Computed values

At the rSCAN level, Ru4Co5 in I4/mmm shows a DOS near E_F (about ±0.2 eV) of 0.929 states/eV per atom, a spin polarisation in the vicinity of the Fermi level of -18.70 % and a maximum local spin moment of 1.938 μ_B.
At the PET-MAD-S 1.6 (machine-learned potential) level, Zn2Hg2SSe3 in R3m shows an elastic stiffness c44 of 17.59 GPa, a ν_H of 0.340, a polycrystalline longitudinal sound velocity of 3.507 km s⁻¹, a transverse wave speed c_T in a polycrystalline solid of 1.728 km s⁻¹ and a θ_D from the mean sound velocity of 197.1 K.
At the SevenNet-l3i5 (machine-learned potential) level, TlGaF6 in R-3 shows a V/N of 15 Å3/atom.
In the lab, PbS (Fm-3m) shows a volume of 25.98 Å³/atom (200 K, diffraction). At the r2SCAN+rVV10 level, PbS in I4/mmm shows a V/N of 28 Å3/atom.
At the vdW-DF-C09 level, GaAuGeSe4 in I-4 shows a calculated energy gap of 0.4 eV.
According to mBJ, Na5CuO2Te in P4/mmm (+2.4% shear strain between [100] and [001]) has a calculated smallest valence-to-conduction band gap at the same k-point of 2.872 eV.
According to HSE12s, Ga3N2Sb in R32 has a calculated smallest valence-to-conduction band gap at the same k-point of 1.950 eV and a hole conductivity effective mass (directional harmonic mean) of 1.791 m_e.
At the PET-OMAD-S (machine-learned potential) level, InLaSe2 in R3m (remark: without LO-TO splitting) shows a top zone-centre optical mode of 161 cm^-1.
At the N12 level, Li2MgSiS4 in I-42m (remark: without LO-TO splitting) shows a top zone-centre optical mode of 539 cm^-1.
According to HSE06 hybrid DFT, CuSbF6 in Fm-3m (remark: doubtful) has a calculated smallest valence-to-conduction band gap at the same k-point of 0.332 eV.
According to PET-OMAD-S (machine-learned potential), WNb2TaTe8 in Imm2 (remark: doubtful: it includes the strain energy of another functional's geometry) has a formation enthalpy of -0.3 eV atom⁻¹.
In the lab, unstrained Co (hcp, P63/mmc) shows a saturation moment per atom of 1.715 μB (0 K). According to PBEsol+SOC, hcp Co in P63/mmc (-2.4% uniaxial strain along [1-100]) has a net magnetic moment μ of 1.5 μ_B/atom.